We ran DFT (PBE) on rock-salt rubidium iodide (Fm-3m, No. 225) and found that its V/N is 52.5 Å³/atom. Measurements on RbI (Fm-3m) find a volume of 49.21 Å³/atom (diffraction).
When AlB2-type yttrium diboride is calculated with DFT (PBEsol), the D(E) averaged from about 0.4 eV below to about 0.4 eV above E_F is 0.344 states/eV per atom, the VRH shear modulus G is 160.3 GPa, the Hill-averaged Young's modulus is 367.2 GPa, the elastic stiffness constant C11 is 381.2 GPa, the elastic stiffness constant C12 is 47.50 GPa and the elastic stiffness constant C13 is 87.16 GPa.
We ran r²SCAN+D4 on rhombohedral B2PSb (R3m, No. 160) and found that its V/N is 14.7 Å³/atom.
When Li2CN2 (I4/mmm) (-3% biaxial strain in the (001) plane) is calculated with DFT-LDA, the V/N is 10.6 Å³/atom. Measurements on unstrained Li2CN2 (I4/mmm) find a volume of 11.78 Å³/atom (diffraction).